DFT results

At the HSE level, OsSbP (space group P21/c) shows a formation energy of -0.35 eV/atom.

According to PBE0, CuInS2 (space group P1) has a formation energy of -0.63 eV/atom. As measured, CuInS2 (I-42d) has a formation enthalpy of -221.7 kJ/mol.

According to r²SCAN, willemite-II Si3N4 has a formation energy of -1.18 eV/atom. As measured, Si3N4 (phase not stated) has a formation enthalpy of -787.8 kJ/mol (298.15 K).

According to r²SCAN, NaLaZr7O16 (space group R3) has a formation energy of -3.65 eV/atom.

At the r2SCAN+rVV10 level, InIrTeS3 (space group P3m1) shows a formation energy of -0.36 eV/atom.

According to r²SCAN, Nb2Cu2GeSi (space group P4mm) has a formation energy of -0.43 eV/atom.

At the r2SCAN+rVV10 level, RuInGa2 (space group P42/mnm) shows a formation energy of -0.28 eV/atom.

At the GGA-PBEsol level, Na4YNbO6 (space group C2) shows a formation energy of -2.46 eV/atom.